First-principles data

- PtTe2 in P-3m1, +3% uniaxial strain along [0001]: r2SCAN+rVV10 density of states within about 0.2 eV of the Fermi energy 0.388 states/eV per atom, ⟨vF⟩ 5.274 10⁵ m/s, energy relative to the unstrained structure 1.735 meV per atom, tension-positive uniaxial stress 0.767 GPa
- FeCo₂CSn in No. 123: GGA-PBE a 3.839 angstrom, unit-cell edge length c 3.894 angstrom, crystallographic density Dx 8.806 g cm⁻³, mean NN distance 2.084 angstrom, shortest Fe–X distance (X in the first shell) 1.947 angstrom, largest Fe–ligand distance in the first coordination shell 1.947 angstrom
- hcp Sc in P63/mmc, at 3 GPa: GGA-PBE density of states within about 0.2 eV of the Fermi energy 1.899 states/eV per atom, ⟨vF⟩ 2.465 10⁵ m/s, unscreened plasma energy averaged over polarisation directions 3.975 eV, in-plane Drude plasma frequency 3.236 eV, ħω_p,c 5.143 eV, direction-averaged ρλ 8.640 10⁻¹⁶ Ω m²
- HfZrTi₂O₈ in No. 6, under uniaxial strain of +3% in the [010] direction: GGA-PBEsol a 5.623 angstrom, b 3.453 angstrom, unit-cell edge length c 7.148 angstrom, crystallographic density Dx 6.326 g cm⁻³, mean NN distance 1.959 angstrom, shortest O–X distance (X in the first shell) 1.871 angstrom
- Ti2NbN3 in P-3m1: GGA-PBE mean atomic volume 10.0 Å³/atom
- Zn₅S₃Se₂ in No. 160: GGA-PBEsol E_form -0.75 eV atom⁻¹
- CdI2-type FeI₂, under uniaxial strain of +2% in the [112̄0] direction: r2SCAN+rVV10 strain averaged over the two transverse directions -0.478 %
- MoSTe in No. 160, under uniaxial strain of +1% in the [11̄00] direction: r2SCAN+D3(BJ) frequency of the lowest Γ-point optical mode (negative values denote imaginary frequencies) 164.6 cm^-1
- MgZn₄S₃Se₂ in No. 160, biaxial ε∥ = -2.4%, (0001) plane: HSE calculated bandgap 2.85 eV
- WSSe in No. 164, under uniaxial strain of -0.75% in the [112̄0] direction: GW (G0W0@PBE) calculated bandgap 1.13 eV; vs measured: WSSe (P3m1): optical gap 1.9 eV (film, 1 layer, 0 K, photoluminescence)
- Sb₃O₇F in No. 65, biaxial ε∥ = +2%, (010) plane: GGA-PBEsol density of states within about 0.4 eV of the Fermi energy 0.141 states/eV per atom
- Cd₃SeTe₂ in No. 156: rev-vdW-DF2 (remark: doubtful: it includes the strain energy of another functional's geometry) E_form -0.43 eV atom⁻¹
- body-centered cubic Ta: WC+SOC density of states within about 0.2 eV of the Fermi energy 1.360 states/eV per atom, ⟨vF⟩ 5.968 10⁵ m/s
- GaInPSb in No. 160, under uniaxial strain of -0.8% in the [0001] direction: GGA-PBEsol mean atomic volume 26.8 Å³/atom
- RbCdF₃ in No. 221: LDA calculated bandgap 2.88 eV
- SnMoSe₄ in No. 156, fixed SnMoS₄ cell: LDA (remark: doubtful) density of states within about 0.2 eV of the Fermi energy 0.230 states/eV per atom